formula & symmetry & case & method & remark & result & measured \\
\hline
Ga2AlP3 & I-4m2 & under biaxial strain of +3% in the (001) plane, other dimensions fixed & HSE06 hybrid DFT & - & computed lowest direct band-gap energy E_dir 2.318 eV & - \\
Li2O & P42/mnm & - & DFT (PBEsol) & without LO-TO splitting & maximum zone-center phonon frequency (no LO-TO splitting) 702 1/cm & Li2O (antifluorite, Fm-3m): highest zone-centre phonon = 520 cm⁻¹ (powder, Raman spectroscopy) \\
NbO & Pm-3m & - & DFT (PBEsol) & - & D(E) averaged from about 0.2 eV below to about 0.2 eV above EF 0.373 states/eV per atom & - \\
Sr2IrPtN2 & Pmmm & - & r²SCAN+rVV10 & - & ΔEf -0.8 eV atom⁻¹ & - \\
Sb2S2Se & R-3m & - & PET-MAD-S 1.6+D3(BJ) (machine-learned potential) & - & lowest zone-center optical phonon frequency (negative if imaginary) 56.89 1/cm & - \\
HgIn2PbCl4 & C2/m & - & DFT (PBEsol) & - & K0 21 GPa & - \\
Ti3Pd & Pm-3n & - & HSE06 hybrid DFT & - & lowest zone-center optical phonon frequency (negative if imaginary) 138.8 1/cm & - \\
In3AlSbAs3 & Pmm2 & cell parameters taken from In3AlSbP3 & HSE06 hybrid DFT & - & lowest zone-center optical phonon frequency (negative if imaginary) 46.74 1/cm & - \\
NbW2C2 & R-3m & - & OFR2 & - & D(E) averaged from about 0.2 eV below to about 0.2 eV above EF 0.418 states/eV per atom & - \\
Rb2AuH5 & I4mm & under biaxial strain of +3.6% in the (001) plane, other dimensions fixed & WC & - & E_strained − E_unstrained 5.205 meV atom⁻¹; average in-plane normal stress (+ tensile, − compressive) 1.110 GPa & - \\
HfRuCu4 & F-43m & - & DFT (PBEsol) & - & directionally averaged bare plasma frequency 2.564 eV; ρ0λ averaged over transport directions 16.61 10⁻¹⁶ Ω m²; isotropic Poisson ratio (VRH) 0.344; polycrystalline longitudinal sound velocity 4.976 km/s; isotropic aggregate VS 2.426 km/s; Debye temperature from elastic wave velocities 345.9 K & - \\
Mo5Al & Cmmm & cell parameters taken from Nb5Al & r²SCAN-L & - & D(E) averaged from about 0.2 eV below to about 0.2 eV above EF 1.028 states/eV per atom & - \\